Computed values

alpha-alane (AlH₃), biaxially strained by -2.4% in the (0001) plane by DFT (LDA) (remark: without LO-TO splitting) → highest zone-center phonon 1895 cm⁻¹
merenskyite (PdTe₂), pressure: 1 GPa by PET-MAD-S 1.6 (machine-learned potential) → volume 24.8 Å³ per atom; vs lab value: PdTe2 (P-3m1) at ambient pressure: volume 23.90 Å³/atom (113 K, diffraction)
Mn₁₂Re₁₂Mo₄W in I-43m by DFT-PBE → magnetic moment 0.00 μB per atom
TaNbV2O10 in Pm, +1% biaxial strain in the (100) plane by DFT-PBE → hole mass (harmonic mean over directions) 3.878 m_e, energy relative to the unstrained cell 0.525 meV/atom, mean in-plane stress, positive in tension 0.863 GPa
Ti₂ZrHfSi₄ in Pm, biaxially strained by +3.6% in the (001) plane by DFT-PBEsol → volume 16.5 Å³ per atom
Ir₃TiO₈ in P2/m, ε_[001] = +3%, uniaxial by DFT-PBEsol → density of states within about 0.4 eV of the Fermi level 0.399 states/eV per atom
GaAs, biaxially strained by +1% in the (001) plane by DFT-PBE → volume 24.3 Å³ per atom; vs lab value: unstrained GaAs (F-43m): volume 22.59 Å³/atom (diffraction)
Ge₂VSbTe₅ in P3m1, biaxially strained by -1.6% in the (0001) plane by rev-vdW-DF2 → strain normal to the (0001) plane 1.443 %
NbS₂ in P-3m1 by DFT (LDA) → density of states within about 0.2 eV of the Fermi level 0.516 states/eV per atom, mean Fermi velocity 5.095 10⁵ m/s
NbTaK₂O₆ in P4mm, +2% (001) biaxial strain, out-of-plane dimension fixed by vdW-DF-C09 → energy relative to the unstrained cell 15.00 meV/atom, mean in-plane stress, positive in tension 8.949 GPa
body-centered cubic Ga in Im-3m by SevenNet-0 (machine-learned potential) → volume 19.1 Å³ per atom; vs lab value: Ga (Cmcm): volume 18.68 Å³/atom (257 K, diffraction)
γ-TeO2 in P212121, +0.8% uniaxial strain along [100] by PET-OMAD-S+D3(BJ) (machine-learned potential) (remark: doubtful: it relaxed to a cell whose proportions differ from the given one's by over 8%) → energy relative to the unstrained cell 0.603 meV/atom, uniaxial stress, positive in tension 1.723 GPa
In3Ga5P8 in P3m1 by DFT-PBE → formation energy -0.31 eV per atom
cubic CdSe in F-43m, pressure: 8 GPa by GW (G₀W₀@PBE) → calculated band gap 1.58 eV; vs lab value: CdSe (zincblende, F-43m) at ambient pressure: band gap 1.7 eV (300 K)
β-ZrNCl, biaxially strained by -3% in the (0001) plane by PET-OMat-S+D3(BJ) (machine-learned potential) → energy relative to the unstrained cell 25.58 meV/atom, mean in-plane stress, positive in tension -8.389 GPa
TlZnLa in P6₃/mmc by r2SCAN+D3(BJ)-ATM → density of states within about 0.2 eV of the Fermi level 0.476 states/eV per atom
matlockite-type BiOBr by r2SCAN+D3(BJ) → lattice constant a 3.923 Å, lattice constant c 8.166 Å, density 8.058 g/cm³, mean distance to the nearest neighbour 2.609 Å, shortest distance from O to its first shell of neighbours 2.326 Å, longest distance from O to its first shell of neighbours 2.326 Å; vs lab value: a = 3.92, c = 8.09 Å (PbFCl type), density 8.082 g/cm³ (tetragonal, E0_1 type)
CoCu₂SiS₄ in I-42m, pressure: 2.5 GPa by DFT (LDA) → calculated band gap 0.00 eV
TaNbTiN3 in P-62m by DFT-PBE (remark: doubtful: it includes the strain energy of another functional's geometry) → formation energy -1.37 eV per atom
MoTa in Cmmm, +1.6% (001) biaxial strain, out-of-plane dimension fixed by DFT-PBE → density of states within about 0.2 eV of the Fermi level 0.759 states/eV per atom, mean Fermi velocity 6.288 10⁵ m/s, energy relative to the unstrained cell 12.60 meV/atom, mean in-plane stress, positive in tension 7.132 GPa
Mo₂TiNb in Fm-3m, with the lattice vectors of NbWMo₂ by DFT-PBE → density of states within about 0.2 eV of the Fermi level 1.101 states/eV per atom, mean Fermi velocity 5.051 10⁵ m/s
MgMnGe in P4/nmm by PET-OMat-S (machine-learned potential) → volume 16.2 Å³ per atom; vs lab value: volume 17.14 Å³/atom (diffraction)
SiO₂ in Cmce, uniaxial strain ∥ [010]: +1.5%, transverse dimensions constant by HSE06@PBE → calculated band gap 7.17 eV; vs lab value: unstrained SiO2 (phase not stated): band gap 9.0 eV (indirect)
Se in P3₁21 by revPBE+D3 → hole mass (harmonic mean over directions) 0.306 m_e; vs lab value: hole mass 1.4 m_e (trigonal, density-of-states)
AlHf2TaO8 in I-4 by SCAN → calculated smallest direct gap 4.120 eV
AlGa₂As₃ in P3m1 by GW (G₀W₀@LDA) → calculated smallest direct gap 1.395 eV
FeTe, sheet, on the lattice of FeSe by WC → magnetic moment 0.97 μB per atom
MoTi₃Si₃Ge in Pm, biaxially strained by -1% in the (001) plane by DFT-PBEsol → longest distance from Ti to its first shell of neighbours 2.961 Å, strain normal to the (001) plane 1.030 %
ZrN in P6₃/mmc, ε_[0001] = -1%, uniaxial by SevenNet-0 (machine-learned potential) (remark: without LO-TO splitting) → highest zone-center phonon 385 cm⁻¹
B20 CoSi in P2₁3 by DFT-PBE → lowest optical phonon at the zone centre (negative if imaginary) 187.6 cm⁻¹
BiSbSe₂Te in R3m by DFT (LDA) → formation energy -0.23 eV per atom
TiGeN₂O in Cm, applied [001]–[010] shear of +4.5% by revPBE → calculated smallest direct gap 2.110 eV